Simulation summary

r2SCAN gives cubic Fe5Hf (F-43m) (remark: without LO-TO splitting) a top zone-centre optical mode of 409 1/cm. HSE06 gives ZnGa2GeN4 (Pmm2) a calculated electronic band gap of 1.72 eV. When ZnGa2GeN4 (alloy, P63mc) is measured, the band gap is 3.02 eV.